DFT results

When Lu substituting for Nb in Nb3Ir (Pm-3n) (1 in 24) is calculated with PBEsol (remark: doubtful), the substitution energy is 0.66 eV.

When a slab cut parallel to the (100) plane of YNi2Zn4 (about 10 Å thick (on the ordered crystal's own axes), with Ag for the outermost Zn) is calculated with HSE06, the work function is 4.00 eV.

When Ba5SeS3Te (Imm2) is calculated with HSE06, the energy of mixing from Ba5Se4Te and Ba5S4Te in the Immm structure is 6.017 meV/atom.

We ran v2-sregTM on a slab cut parallel to the (110) plane of RuPdGa2 (about 9 Å thick, with Al for the outermost Ga) and found that its calculated band gap is 0.00 eV.

When the (001) surface of PbTe2 (Pa-3) (7.6 Å film) is calculated with HSEsol, the calculated smallest direct gap is 1.352 eV.

When the (10-10) surface of TaMoFe4 (P-3m1) (4.0 Å film) is calculated with r2SCAN (remark: doubtful: it includes the strain energy of another functional's geometry), the surface energy is 2.75 J/m2.

We ran PBEsol on a neutral Pu-on-In antisite in Pu2Ni2In (P4/mbm) (30-atom cell, from the pure elements) (remark: not the ground state) and found that its defect formation energy is 0.57 eV.

We ran r2SCAN on the Cd2Hg3S2Te3 (11-20) surface (R3m) (6.6 Å film) and found that its mean distance to the nearest neighbour is 2.642 Å, its distance between the film's outermost nuclei is 5.149 Å and its shortest distance between two atoms is 2.471 Å.

We ran HSE06 on V substituting for Si in orthorhombic BeSiN2 (Pna21) (1 in 8) and found that its calculated widest gap near the Fermi level is 2.831 eV, its calculated gap between filled and empty levels is 2.831 eV, its net spin moment of the cell is 1 μB and its largest spin moment on one atom is 0.817 μB.

We ran r2SCAN on a neutral Cr-on-Li antisite in a sheet of LiCrBr4 (36-atom cell) and found that its height between the outermost atoms is 3.215 Å, its mean outward shift of the defect site's first shell of neighbours is -0.026 Å and its largest shift of a host atom is 0.167 Å.

We ran LDA on ScFe6Ge6 (P6/mmm) (remark: not the ground state) and found that its net moment is 0.91 μB/atom.

We ran HISS on an ultrathin sheet of Sb6SeTe8 (C2/m) (2 layers) and found that its ionization energy is 5.11 eV.

We ran SOGGA on the point defect Ag_Cd in CdBi2 (I4122) (1 in 8) (remark: doubtful: it includes the strain energy of another functional's geometry) and found that its substitution energy is 0.56 eV.

When the point defect Pb_Ta (site 2 of 2) in Ta5Nb3C8 (P4/mmm) (1 in 10) is calculated with AM05, the density of states within about 0.4 eV of the Fermi level is 0.338 states/eV per atom.

When Sc3Mn2IrSnGe2 (Amm2) is calculated with PET-OMat-S (machine-learned potential), the volume is 17.8 Å³/atom.

We ran HISS on Au13Cu3 (Amm2) and found that its density of states within about 0.4 eV of the Fermi level is 0.207 states/eV per atom.

We ran HSE06+D3(BJ) on an ultrathin sheet of GdSI (Pmmn) (2 layers) (remark: doubtful) and found that its mean electron mass is 0.55 m_e.

When the In2Te3 (0001) surface (R-3c) (6.7 Å film) is calculated with r2SCAN+D3(BJ), the ionization energy is 5.42 eV.

We ran HISS on the (100) surface of K2TlPO4 (Imm2) (8.5 Å film) and found that its ionization energy is 6.58 eV.

When Ti5In2Bi (Fmmm) is calculated with r2SCAN, the density of states within about 0.4 eV of the Fermi level is 0.878 states/eV per atom.

We ran vdW-DF-cx on the point defect Bi_Sr^0 in Sr2LuBiO6 (C2/m) (30-atom cell) and found that its calculated widest gap near the Fermi level is 1.408 eV and its calculated gap between filled and empty levels is 0.000 eV.

When YbHBr (P4/nmm) is calculated with HSE06, the lattice constant a is 3.846 Å, the lattice constant c is 8.731 Å, the density is 6.529 g/cm³, the mean distance to the nearest neighbour is 2.564 Å and the mean distance from Br to its 13 nearest neighbours is 3.438 Å. As measured, YbHBr (P4/nmm) has a = 3.911 Å (powder, Guinier X-ray diffraction).

We ran LDA on the YSc4AlN6 (100) surface (C2/m) (14.2 Å film) and found that its work function is 3.41 eV.

When the (11-20) surface of MgHfAs2 (R-3m) (11.4 Å film) is calculated with HSE06, the ionization energy is 4.55 eV.